DFT results

ordered MoS₁.₇₅Se₀.₂₅ in P3m1, no. 156 by r2SCAN+rVV10 -> calculated max. energy gap near EF 0.704 eV, calculated energy gap between occupied and unoccupied states 0.704 eV
GaAlSb2 in Pm by mBJ -> calculated max. energy gap near EF 1.093 eV, calculated energy gap between occupied and unoccupied states 1.093 eV
ordered Sn₀.₇₅Si₀.₂₅O₂ in Immm, no. 71 by GGA-PBEsol -> calculated max. energy gap near EF 1.390 eV, calculated energy gap between occupied and unoccupied states 1.390 eV
ZnZrF6 in Fm-3m by HSEsol -> calculated max. energy gap near EF 8.586 eV, calculated energy gap between occupied and unoccupied states 8.586 eV
ordered Cd₀.₂Zn₀.₈S in Cm, no. 8, Vac_{S}⁰ (site 2 of 5), 30-atom simulation cell by rSCAN -> calculated max. energy gap near EF 1.996 eV, calculated energy gap between occupied and unoccupied states 1.996 eV; vs lab value: Cd0.2Zn0.8S (alloy, F-43m): band gap = 3.25 eV (film, 190 nm, optical absorption)
ordered In₀.₅Al₁.₅O₃ in R3, no. 146, Liᵢ⁰, 40-atom simulation cell by WC -> calculated max. energy gap near EF 3.472 eV, calculated energy gap between occupied and unoccupied states 0.000 eV
KLaTi2O6 in Pmm2, P substituting for O (site 4 of 4), 1 in 24 by GGA-PBE (remark: doubtful) -> calculated max. energy gap near EF 0.568 eV
KCrS2 in R-3m by r²SCAN -> calculated max. energy gap near EF 1.759 eV, calculated energy gap between occupied and unoccupied states 1.759 eV
schafarzikite-type O₄Sb₂Zn by PBE0 -> calculated max. energy gap near EF 4.555 eV, calculated energy gap between occupied and unoccupied states 4.555 eV
β-Ga₂O₃, Hg_{Ga} (4-fold site), doped with 8.33% mercury by HSE06@PBE -> calculated max. energy gap near EF 2.299 eV, calculated energy gap between occupied and unoccupied states 0.770 eV, net spin magnetic moment per cell 0.979 Bohr magnetons, maximum site-projected spin moment 0.177 Bohr magnetons; vs lab value: undoped Ga2O3 (C2/m): band gap = 4.8 eV (approximate)
ordered Ge₀.₅Si₀.₅O₂ in Cmmm, no. 65, Liᵢ⁰, 24-atom simulation cell, -1.5% equibiaxial strain parallel to (001), a {001} plane of the underlying tetragonal lattice by PBE+D3(BJ) -> calculated max. energy gap near EF 3.393 eV, calculated energy gap between occupied and unoccupied states 0.000 eV
α-N₄Si₃ in P31c, no. 159, Al_{Si} (site 1 of 2), substitution level 1/12 by PW91 -> calculated max. energy gap near EF 4.788 eV, calculated energy gap between occupied and unoccupied states 0.000 eV; vs lab value: undoped N4Si3 (P31c): optical gap = 5.6 eV (powder, diffuse reflectance edge)
Cu2O in Pn-3m, neutral O vacancy, 24-atom cell by PBE0 -> calculated max. energy gap near EF 2.929 eV, calculated energy gap between occupied and unoccupied states 2.929 eV; vs lab value: undoped Cu2O (cubic, Pn-3m): band gap = 2.17 eV (298 K)
GeO₈Si₂Sn in Immm, no. 71, Sb_{Sn}, substitution level 1/4 by GGA-PBEsol -> calculated max. energy gap near EF 2.066 eV, calculated energy gap between occupied and unoccupied states 0.000 eV
GePt₂SiTi₂ in R3m, no. 160, vanadium dopant on a Ti site (10-fold site), biaxially strained by -0.8% in the (0001) plane ({111} in cubic notation), substituted fraction 1/8 by r²SCAN -> calculated max. energy gap near EF 0.318 eV, calculated energy gap between occupied and unoccupied states 0.000 eV
BaO₆SrTi₂ in R3m, no. 160, Vac_{Sr}⁰, 40-atom simulation cell by GGA-PBEsol -> calculated max. energy gap near EF 2.172 eV, calculated energy gap between occupied and unoccupied states 0.000 eV; vs lab value: Ba0.5Sr0.5TiO3 (alloy, Pm-3m): optical gap = 3.05 eV (film, spin-coated at 5500 rpm on Si(100), annealed 850 C, reflectance Tauc plot)
ordered Ge₀.₂Si₀.₈ in C2, no. 5, Oᵢ⁰, 30-atom simulation cell by PBE0@PBE -> calculated max. energy gap near EF 1.806 eV, calculated energy gap between occupied and unoccupied states 1.806 eV; vs lab value: Ge0.2Si0.8 (alloy, amorphous): optical gap = 1.62 eV (film, hydrogenated (a-Si1-xGex:H), glow discharge)
InAl2N3 in Cmc21, O substituting for N (next to 4 Al), 16.7% O by r2SCAN+D3(BJ) -> calculated max. energy gap near EF 1.197 eV, calculated energy gap between occupied and unoccupied states 0.000 eV
ordered Ge₀.₅Si₀.₅C in P6̄m2, no. 187 by r2SCAN+D3(BJ) -> calculated max. energy gap near EF 1.789 eV, calculated energy gap between occupied and unoccupied states 1.789 eV
O₅Ta₂ in Cmmm, no. 65, N_{O} (site 1 of 3), substitution level 1/20 by HSE06@PBE (remark: doubtful) -> calculated max. energy gap near EF 2.141 eV; vs lab value: undoped O5Ta2 (phase not stated): band gap = 3.9 eV
ordered Ga₀.₅Al₁.₅O₃ in R3, no. 146 by GGA-PBEsol -> calculated max. energy gap near EF 4.766 eV, calculated energy gap between occupied and unoccupied states 4.766 eV; vs lab value: Ga0.5Al1.5O3 (alloy, R-3c): band gap = 7.88 eV (film, XPS energy-loss onset)
TlBS3 in P21/c, Si substituting for Tl, 25% Si by HSEsol -> calculated max. energy gap near EF 1.126 eV, calculated energy gap between occupied and unoccupied states 1.126 eV, net spin magnetic moment per cell 1 Bohr magnetons, maximum site-projected spin moment 0.240 Bohr magnetons
Ge2SiN4 in Pm, C substituting for N (site 4 of 8), 1 in 16 by HSE06@PBE (remark: doubtful) -> calculated max. energy gap near EF 1.898 eV
HfS₂Se₂Zr in P3m1, no. 156 by HSE -> calculated max. energy gap near EF 1.153 eV, calculated energy gap between occupied and unoccupied states 1.153 eV
orthorhombic MgSiN2 in Pna21 by GGA-PBE -> calculated max. energy gap near EF 3.993 eV, calculated energy gap between occupied and unoccupied states 3.993 eV; vs lab value: band gap = 5.6 eV (X-ray emission and absorption)
ordered Zr₀.₅Ti₀.₅O₂ in Pnc2, no. 30 by LAK -> calculated max. energy gap near EF 3.692 eV, calculated energy gap between occupied and unoccupied states 3.692 eV; vs lab value: Zr0.5Ti0.5O2 (alloy, Pbcn): band gap = 3.65 eV (diffuse reflectance at room temperature)
Na2PtH6 in Fm-3m by LAK -> calculated max. energy gap near EF 4.004 eV, calculated energy gap between occupied and unoccupied states 4.004 eV
AlInMgO₄ in R3m, no. 160 by PBE0@PBE -> calculated max. energy gap near EF 4.775 eV, calculated energy gap between occupied and unoccupied states 4.775 eV
Cd₂S₄SeZn₃ in Cm, no. 8, Vac_{S}⁰ (next to 1 Cd and 3 Zn), 30-atom simulation cell by vdW-DF -> calculated max. energy gap near EF 1.564 eV, calculated energy gap between occupied and unoccupied states 1.564 eV
AsGa₂In₂P₃ in Pmm2, no. 25 by HSE06@PBE -> calculated max. energy gap near EF 1.313 eV, calculated energy gap between occupied and unoccupied states 1.313 eV
ordered Sn₀.₅Si₀.₅O₂ in Cmmm, no. 65 by HSE -> calculated max. energy gap near EF 4.107 eV, calculated energy gap between occupied and unoccupied states 4.107 eV
InTe, neutral Te vacancy in a sheet, 36-atom cell by HSE06+D3(BJ) -> calculated max. energy gap near EF 1.093 eV, calculated energy gap between occupied and unoccupied states 1.093 eV